First-principles data

formula  space group  system  theory  remark  result  experiment
PrRu₄P₁₂  #204  -  DFT (r2SCAN)  4f moments left out  magnetic moment 0.00 μB/atom  -
KNN  #146  -  DFT (r2SCAN)  without LO-TO splitting  highest zone-center phonon 921 cm-1  -
InWO₄  #65  -  HSE06, on the structure from r2SCAN+U  -  electronic permittivity 4.77  -
Cu₂In₂Se₃S  #5  -  DD-RSH-CAM with spin-orbit coupling  -  calculated band gap 1.16 eV  CuInS0.5Se1.5 (alloy, I-42d): band gap 1.0 eV (film, spray pyrolysis)
TlPbZrTaO₆ (010) surface  #39  -  DFT (r2SCAN)  -  surface energy 0.93 J/m2  -
SrCaAg2As2  P-3m1  -  hybrid DFT (HSE06)  -  calculated least direct gap 0.38 eV  -
chalcopyrite BeSiAs₂  #122  -  Boltzmann equation in r2SCAN  -  share of the lattice thermal conductivity that is tunnelling between modes at 300 K by the Boltzmann equation in r2SCAN 0.38 %; ratio of the best direction's lattice thermal conductivity to the worst's at 300 K by the Boltzmann equation in r2SCAN 1.01; lattice thermal conductivity in its worst direction at 300 K by the Boltzmann equation in r2SCAN 123.53 W/(m K); mean width of the phonons, as a share of their frequency, at 300 K by the Boltzmann equation in r2SCAN 0.21 %; mean lattice thermal conductivity in r2SCAN at 300 K 124.0 W/(m K)  -
wurtzite aluminum antimonide  -  temperature: 900, carriers: electrons, doping: 19  DFT (r2SCAN)  -  polar phonon's effective energy 41 meV; longitudinal modulus, as AMSET was given it 98 GPa  -
NbCu  #129  -  DFT (r2SCAN)  -  formation energy 0.16 eV/atom  -
Ag4Mn3O8  R-3m  -  r2SCAN+U  -  largest atomic moment 2.67 μB; magnetisation 0.00 T; lead of parallel spins over the best other order -2 meV per magnetic atom  -
MgAl2SiAs4  I-42m  temperature: 300  hybrid DFT (HSE06)  -  lattice thermal conductivity along c at 300 K by the Boltzmann equation in HSE06 36.10 W/(m K)  -
molybdenite (molybdenum disulphide)  #194  carriers: electrons  PBEsol, with HSE06's band energies  -  electron mobility from full matrix elements, along the best axis 290 cm²/(V s); electron mobility in the basal plane, where the crystal is tetragonal, trigonal or hexagonal 290 cm²/(V s); electron mobility along c, where the crystal is tetragonal, trigonal or hexagonal 1 cm²/(V s); weighted electron mobility 700 cm²/(V s); momentum relaxation time of electrons 71 fs; size of the Seebeck coefficient with 10¹⁸ electrons per cm³, by that model 530 μV/K  -
HfBe₂  #191  -  DFT (r2SCAN)  -  shear modulus 111 GPa; Young's modulus 259 GPa  -
DyNi₃Al₉ (0001) surface  #155  no spin  DFT (r2SCAN)  -  surface energy 1.60 J/m2  -
sodium fluorotitanate  #146  -  DFT (r2SCAN)  -  volume 14.4 Å³/atom  Na2TiF6 (P-3m1): volume 13.93 Å³/atom (diffraction)
Zn₄Ge₃Se₁₀  #122  -  hybrid DFT (HSE06)  -  calculated least direct gap 1.73 eV  -
Li3CdZn2In3As3P3  Pmm2  -  DD-r2SCANH with spin-orbit coupling  -  excess of the least direct gap over the band gap by DD-r2SCANH 0.00 eV  -
Ni₂FeF₆  #14  -  r2SCAN+U  -  free path beyond which half of the heat is carried at 300 K by the Boltzmann equation in r2SCAN+U 23.5 nm; share of the heat-carrying phonons' scattering that is by four-phonon collisions at 300 K by the Boltzmann equation in r2SCAN+U 9.0 %  -
HfZrNbAl  #38  -  DFT (r2SCAN)  -  volume 19.6 Å³/atom  -
InSbO3  Pnma  -  r2SCAN+rVV10  -  density 7.10 g/cm³; energy above competing phases 107 meV/atom; cohesive energy 4.37 eV/atom  -
orthorhombic Sb2Se3  Pnma  temperature: 300  r2SCAN+rVV10  -  lattice thermal conductivity in its best direction at 300 K by the Boltzmann equation in r2SCAN 1.86 W/(m K); mean lattice thermal conductivity with one isotope of each element at 300 K by the Boltzmann equation in r2SCAN 1.01 W/(m K); share of the heat-carrying phonons' scattering that is by four-phonon collisions at 300 K by the Boltzmann equation in r2SCAN 10.3 %; free path beyond which half of the heat is carried at 300 K by the Boltzmann equation in r2SCAN 12.5 nm; lattice thermal conductivity along a at 300 K by the Boltzmann equation in r2SCAN 0.42 W/(m K); lattice thermal conductivity along b at 300 K by the Boltzmann equation in r2SCAN 1.86 W/(m K)  thermal conductivity 1 W/(m K) (300 K)
In₃O₄  #227  -  DFT (r2SCAN)  -  density 6.82 g/cm³; energy above competing phases 117 meV/atom; cohesive energy 4.30 eV/atom; states at Fermi level 0.19 per eV per atom  -
Al₂SnO₅  #8  temperature: 300, grain: 20  Boltzmann equation in PBEsol  -  mean lattice thermal conductivity at 300 K by the Boltzmann equation in PBEsol 20.40 W/(m K); lattice thermal conductivity in its worst direction at 300 K by the Boltzmann equation in PBEsol 10.20 W/(m K); ratio of the best direction's lattice thermal conductivity to the worst's at 300 K by the Boltzmann equation in PBEsol 3.32; mean width of the phonons, as a share of their frequency, at 300 K by the Boltzmann equation in PBEsol 1.05 %; share of the lattice thermal conductivity that is tunnelling between modes at 300 K by the Boltzmann equation in PBEsol 1.11 %; mean lattice thermal conductivity in grains of 20 nm at 300 K by the Boltzmann equation in PBEsol 7.06 W/(m K)  -
CuAu₂TaSe₄  #111  -  DFT (r2SCAN)  -  bulk modulus 34 GPa  -
Mg₂SnSe₄  #65  temperature: 300  r2SCAN+rVV10  -  lattice thermal conductivity along c at 300 K by the Boltzmann equation in r2SCAN 5.38 W/(m K)  -
Zn₂AuAlTe₄  #121  temperature: 300  DFT (r2SCAN)  -  lattice thermal conductivity in its best direction at 300 K by the Boltzmann equation in r2SCAN 1.52 W/(m K); mean lattice thermal conductivity with one isotope of each element at 300 K by the Boltzmann equation in r2SCAN 1.41 W/(m K); share of the heat-carrying phonons' scattering that is by four-phonon collisions at 300 K by the Boltzmann equation in r2SCAN 28.4 %; free path beyond which half of the heat is carried at 300 K by the Boltzmann equation in r2SCAN 21.4 nm; lattice thermal conductivity along a at 300 K by the Boltzmann equation in r2SCAN 1.52 W/(m K); lattice thermal conductivity along b at 300 K by the Boltzmann equation in r2SCAN 1.52 W/(m K)  -
ErScNb₂Ru₄  #123  -  DFT (r2SCAN)  -  shear modulus 87 GPa; Young's modulus 228 GPa  -
silicon dioxide  #217  -  DFT (r2SCAN)  -  largest coupling of a longitudinal thickness vibration 1.0 %; largest longitudinal piezoelectric strain coefficient 2.8 pC/N; largest longitudinal piezoelectric stress coefficient 0.11 C/m²; largest transverse coefficient e31,f of a clamped film 0.10 C/m²; largest longitudinal piezoelectric voltage coefficient 100.8 mV m/N; largest harvesting figure e31,f²/ε 0.4 GPa  -
Zr₇N₆F₂  #164  -  r2SCAN+rVV10, harmonic  -  lowest optical phonon at Γ (negative if imaginary) by r2SCAN 50 cm⁻¹; highest phonon at Γ without the LO shift by r2SCAN 564 cm⁻¹; lowest phonon among the waves that double the cell (negative if imaginary) by r2SCAN -83 cm⁻¹; most imaginary phonon (negative, or 0 if there is none) by r2SCAN -83 cm⁻¹; top of the phonon spectrum by r2SCAN 572 cm⁻¹  -
SbAsTe₃  #12  -  r2SCAN+rVV10  -  shear modulus 19 GPa; Young's modulus 46 GPa  -
Gd2Mo3O12  C2/c  -  HSE06, on the structure from r2SCAN, of the electrons alone, at long wavelengths  -  birefringence in HSE06 0.049; refractive index in HSE06 1.970  Gd2Mo3O12 (orthorhombic, Pba2): refractive index 1.8146 (single crystal, at 1064.2 nm, middle principal value)
PbPtSe₃  #62  -  r2SCAN+rVV10  -  magnetic moment 0.00 μB/atom  -